[DD-RSH-CAM+SOC] Ga4NAs2Sb (I-42m): computed smallest direct gap = 0.880 eV
[r²SCAN] Sb3AsNb4O16 (P1): volume = 14.1 Å³/atom
[HSE06] Ca3Sc2O6 (I4/mmm): lowest optical phonon at the zone centre (negative if imaginary) = -106.4 cm⁻¹
[r²SCAN] ordered NbNiSi0.25Ge0.75 (I4mm), +1.5% strain along the [110] axis, no transverse cell relaxation: computed band gap = 0.00 eV
[WC] Lu2PtO2 (I4/mmm), using the La2PtO2 cell parameters: computed band gap = 0.00 eV
[r²SCAN+rVV10] BiAsSeTe2 (P2/m): volume = 30.2 Å³/atom
[rMS-RPBEl] La2RuGe (Amm2): energy of formation = -0.53 eV/atom
[HSE06] Na3As-type sodium antimonide: computed smallest direct gap = 1.040 eV; vs expt.: band gap 1.1 eV (α)
[r²SCAN] W4MoC4 (I4/m), using the Ta4MoC4 cell parameters (remark: without LO-TO splitting): top optical phonon = 701 cm-1
[HSE06] ScNiCoIn (F-43m), using the ScIrCoIn cell parameters: net moment = 0.33 μB/atom
[r²SCAN+D3(BJ)] Zr2PdAl3 (R-3m): energy of formation = -0.76 eV/atom
[PBEsol] MgAl2Te4 (P4/nbm): lowest optical phonon at the zone centre (negative if imaginary) = -69.58 cm⁻¹
[r²SCAN] W5Mo4 (I4/mmm), at 2.5 GPa: change in volume = -0.820 %
[r²SCAN] LaNi2P2 (I4/mmm), (001) in-plane biaxial strain of -1%: volume = 16.0 Å³/atom; vs expt.: unstrained LaNi2P2 (I4/mmm): volume 15.47 Å³/atom (diffraction)
[PBEsol] SrIn2O4 (Cmcm): mean electronic relative permittivity = 4.853, long-wavelength refractive index (mean over directions) = 2.203
[HSE06] ZrIrCu (Cmcm), at 20 GPa (remark: without LO-TO splitting): top optical phonon = 277 cm-1